DFT results

compound & symmetry & case & functional & remark & result & measured \\
\hline
ZrSiO4 & F-43m, cubic & - & DFT (PBEsol) & - & mean atomic volume 23 A^3/atom & ZrSiO4 (I41/amd): volume = 10.88 Å³/atom (diffraction) \\
FeCoPd2 & I-4m2, tetragonal & - & DFT (PBE) & - & magnetic moment per atom 1.3 μB/atom & - \\
Ga2GeSiO7 & Cm & - & DFT-LDA & - & theoretical energy band gap 2.6 eV & - \\
BiAsS4 & I41/a, tetragonal & - & SevenNet-l3i5 (machine-learned potential) & - & C44 5.92 GPa & - \\
ordered ZnS0.5Se0.5 & P3m1, trigonal & - & SevenNet-l3i5 (machine-learned potential) & - & mean atomic volume 22 A^3/atom & - \\
SnBiSbTe4 & - & atomically thin sheet, isotropic in-plane strain of +3% & WC & - & E_vac − E_VBM 5.2 eV & - \\
CuAl2-type Zr2Rh & - & -1.5% equibiaxial strain in (001) & r2SCAN meta-GGA & - & a-axis length 6.395 Å; length of lattice vector c 5.744 Å; calculated density 8.068 g/cm3; ⟨dNN⟩ 2.779 Å; smallest first-neighbour distance of rhodium 2.779 Å; longest center-to-vertex distance in the Rh coordination polyhedron 2.872 Å & unstrained Zr2Rh (CuAl2 type, I4/mcm): a = 6.49, c = 5.605 Å (reacted at 1130 C) \\
beta-NiAs2 & - & uniaxial ε_[010] = +3.6%, ε⊥ = 0 & DFT (PBEsol) & without LO-TO splitting & highest-frequency Γ mode without LO–TO splitting 264 cm⁻¹ & - \\
ZrVTa2Ti2C6 & P3m1 & -2% biaxial strain in the (0001) plane & DFT (PBE) & doubtful: it includes the strain energy of another functional's geometry & total energy per atom referenced to zero strain 30.75 meV/atom & - \\
MoVSeTe3 & P3m1, trigonal & - & rev-vdW-DF2 & doubtful & density of electronic states g(E) within roughly 0.2 eV on either side of the Fermi level 0.286 states/eV per atom; spin polarisation of the electronic states near the Fermi level -15.19 % & - \\
4H-ZnS & P63mc & - & r2SCAN meta-GGA & - & mean atomic volume 20 A^3/atom & volume = 19.81 Å³/atom (4-layer polytype, diffraction) \\
zinc-blende GaP & F-43m & - & MS2 & - & mean atomic volume 21 A^3/atom & volume = 20.24 Å³/atom (diffraction) \\
NbReB & Fmmm & +3% uniaxial strain along [001] & DFT (PBE) & - & longest center-to-vertex distance in the Nb coordination polyhedron 3.087 Å; average transverse strain -0.798 % & - \\
Li6CS & P-6m2, hexagonal & - & SevenNet-l3i5 (machine-learned potential) & - & G_Hill 13.22 GPa; Young's modulus (Voigt–Reuss–Hill average) 35.79 GPa; C11 73.08 GPa; C12 65.14 GPa; C13 1.57 GPa; C33 90.46 GPa & - \\
HfZrCN & R3m & +2% biaxial strain in the (0001) plane & DFT (PBE) & - & a-axis length 3.335 Å; length of lattice vector c 15.85 Å; calculated density 9.651 g/cm3; ⟨dNN⟩ 2.323 Å; smallest first-neighbour distance of hafnium 2.313 Å; longest center-to-vertex distance in the Hf coordination polyhedron 2.326 Å & - \\
MgPb & Pmma, orthorhombic & +1.5% equibiaxial strain in (001) & revPBE & - & average Fermi velocity 11.22 10⁵ m/s & - \\
cubic SrNbO3 & - & - & DFT (PBEsol) & - & a-axis length 4.018 Å; calculated density 5.848 g/cm3; ⟨dNN⟩ 2.176 Å; smallest first-neighbour distance of oxygen 2.009 Å; longest center-to-vertex distance in the O coordination polyhedron 2.009 Å & a = 4.02 Å (cubic perovskite) \\
Sn2PbSi5 & Cmm2, orthorhombic & - & DFT (PBE) & - & density of electronic states g(E) within roughly 0.2 eV on either side of the Fermi level 0.076 states/eV per atom & - \\
Li3ScGa2S6 & - & atomically thin sheet & DFT (PBEsol) & - & ⟨dNN⟩ 2.341 Å; geometric thickness (center to center of the outermost atoms) 2.554 Å; a-axis length 5.696 Å; b 17.10 Å; mean distance between the scandium site and the 4 closest atoms 2.453 Å & - \\
LiBiHf2O6 & Fm-3m, cubic & - & HSE06@PBE & - & theoretical energy band gap 2.5 eV & - \\
SnO2 & P42/nmc & - & DFT (PBEsol) & - & frequency of the lowest Γ-point optical mode (negative values denote imaginary frequencies) -30.46 cm⁻¹ & - \\
Mn6GaGe & P4/mmm & - & PET-OMat-S (machine-learned potential) & - & mean atomic volume 12 A^3/atom & - \\
rhombohedral BiFeO3 & R3c, rhombohedral & - & DFT (PBEsol) & doubtful & theoretical direct band gap 0.836 eV & - \\
HoY2Mn8Ge6 & Fmmm, orthorhombic & - & DFT (PBE) & - & mean atomic volume 17 A^3/atom & - \\